First-principles data

[revTPSS] 3C-carborundum, under biaxial strain of -3.6% in the (001) plane: mean atomic volume = 9.8 Å3/atom; vs experiment: unstrained SiC (F-43m): volume = 10.35 Å³/atom (diffraction)
[PBE] Li (elemental lithium) (No. 229), P = 1 GPa: mean atomic volume = 19.0 Å3/atom; vs experiment: Li (Im-3m) at ambient pressure: volume = 21.61 Å³/atom (293 K, diffraction)
[WC] B2 ZrRu (Pm-3m), +3% biaxial strain in the (001) plane: mean atomic volume = 17.7 Å3/atom; vs experiment: unstrained ZrRu (Pm-3m): volume = 17.16 Å³/atom (diffraction)
[PET-MAD-S 1.6 (machine-learned potential)] CaMg₃S₄ (No. 221): mean atomic volume = 19.1 Å3/atom
[PBEsol] ZrMoN₂ (No. 187): mean atomic volume = 10.7 Å3/atom
[AM05] TaNbMoC₂ (No. 160): mean atomic volume = 12.2 Å3/atom
[BLYP] Al₂BP₃ (No. 156): mean atomic volume = 18.9 Å3/atom
[PET-OMAD-S (machine-learned potential)] Lu₂VAsO₈ (No. 119): mean atomic volume = 13.0 Å3/atom
[EAM (force field)] Nb (columbium), under biaxial strain of +1.5% in the (001) plane: mean atomic volume = 18.4 Å3/atom; vs experiment: unstrained Nb (Im-3m): volume = 17.98 Å³/atom (diffraction)
[PBEsol] γ-TiCu, P = 3 GPa: mean atomic volume = 13.6 Å3/atom; vs experiment: TiCu (P4/nmm) at ambient pressure: volume = 14.22 Å³/atom (diffraction)
[PBEsol] zincblende lithium iodide: mean atomic volume = 31.7 Å3/atom; vs experiment: LiI (Fm-3m): volume = 27.00 Å³/atom (diffraction)
[r2SCAN+D3(BJ)] ZnSe (zinc monoselenide): mean atomic volume = 22.4 Å3/atom; vs experiment: volume = 22.55 Å³/atom (diffraction)